Simulation summary

SnSi2Ge3 (Cm) by HSE06@PBE => calculated largest Eg near the Fermi energy 0.774 eV, calculated HOMO-LUMO gap 0.774 eV
MgPbS2(0 1 0) surface (Pmmn), 14.2 Å slab by DFT (r2SCAN) => E_vac − E_CBM 3.08 eV
ordered WGe0.5Si1.5(0 1 0) surface (Amm2), 4.6 Å slab by DFT (PBEsol) => surface energy per unit area 2.29 J/m²
ordered Hf0.5Ti0.5S2 (P2/m), nanosheet, 2 ML by HSEsol (remark: doubtful: the step to a band edge, which was taken from another method's bands, may not hold here) => calculated electronic band gap 0.99 eV
La3Se2S (Immm) by DFT (PBE) => ΔHf -2.05 eV/atom
rock-salt zinc monoxide(0 0 1) surface, 8.5 Å slab by DFT (PBEsol) => E_vac − E_CBM 4.38 eV [expt.: ZnO (P63mc): electron affinity 4.2 eV (approximate)]
ZrNiSi2(1 0 0) surface (Pmn21), 3.9 Å slab by DFT (PBEsol) => mean nearest-neighbour (NN) spacing 2.405 Å, separation of the film's two opposite outermost atomic planes 2.283 Å, smallest interatomic separation 2.283 Å
WTeMo2O12 (P4) by DFT (r2SCAN) (remark: doubtful) => CBM effective mass 0.26 mₑ
ordered MoSe0.5Te1.5 (P21/m), neutral V_Te defect (site 3 of 3), 24 atoms per supercell by rev-vdW-DF2 => electronic density of states near the Fermi level (within about 0.4 eV) 0.403 states/eV per atom
TiVC2 (R-3m) by DFT (PBE) => electronic density of states near the Fermi level (within about 0.2 eV) 0.422 states/eV per atom, average electron speed at the Fermi level 4.074 10⁵ m/s
hexagonal lanthanum oxysulphide by DFT (PBEsol) => ΔHf -3.21 eV/atom [expt.: formation enthalpy -1724 kJ/mol (powder, average of compiled experimental values)]
Tl3AsSe2S (Cm), neutral As vacancy, 28-atom cell, from the pure elements by DFT (r2SCAN) (remark: doubtful: it includes the strain energy of another functional's geometry) => formation energy 2.18 eV
Co2PtCu2Al5 (P4mm), neutral V_Al defect (site 1 of 5), 40 atoms per supercell by DFT (PBEsol) => electronic density of states near the Fermi level (within about 0.4 eV) 0.433 states/eV per atom
K2InAl (I-4m2) by PET-MAD-S 1.6 (machine-learned potential) => volume per atom 29.8 Å^3/atom
hexagonal close-packed elemental ruthenium(10-10) surface, 4.6 Å slab by DFT (PBEsol) => work function φ 4.97 eV [expt.: work function 4.6 eV (single crystal, (10-10) face, recommended from several methods)]
PtCdPb(1 0 0) surface (P4/nmm), 7.1 Å slab by SevenNet-l3i5 (machine-learned potential) => surface energy per unit area 0.46 J/m²
Hg3Bi2S2Cl8 (C2/m) by DFT (LDA) (remark: doubtful) => CBM effective mass 1.64 mₑ
ordered Mg0.8Cd0.2Se(11-20) surface (R3m), 8.5 Å slab by AM05 => calculated electronic band gap 2.42 eV
polar orthorhombic zirconium(IV) oxide by DFT (PBEsol) => ΔHf -3.55 eV/atom [expt.: ZrO2 (phase not stated): formation enthalpy -1097 kJ/mol, or -3.79 eV/atom (298 K)]
ordered In0.5Ga0.5Se0.5Te0.5 (Cm) by optB86b-vdW => calculated direct band gap 0.229 eV
Sn3Ge3N8 (Pm), neutral Sn vacancy (site 1 of 3), 28-atom cell, from the pure elements by DFT (PBE) => formation energy 7.55 eV
hexagonal WSi2 (P6222), (0001) surface, 6.6 Å film by DFT (PBEsol) => mean nearest-neighbour (NN) spacing 2.520 Å, separation of the film's two opposite outermost atomic planes 4.545 Å, smallest interatomic separation 2.436 Å
hcp elemental magnesium by DFT (LDA) (remark: doubtful) => average electron speed at the Fermi level 9.374 10⁵ m/s
In4S3 (Pnnm) by DFT (LDA) => density ρ 5.525 g/cm3, mean nearest-neighbour (NN) spacing 2.569 Å, a 11.89 Å, unit-cell parameter b 14.49 Å, cell length c 3.875 Å, average bond length from S to its 3 closest atoms 2.582 Å